Simulation summary

red copper oxide(1 1 1) surface (No. 224), 10.0-Å-thick slab
functional: PBE
ionization energy: 4.83 eV
expt.: ionisation energy = 5.54 eV (cuprite, simple cubic, (111) face, 300 K, photoemission with 6 eV laser light)

Si5C (C2/m)
functional: GFN1-xTB (tight binding)
density of states within about 0.4 eV of the Fermi level: 0.138 states/eV per atom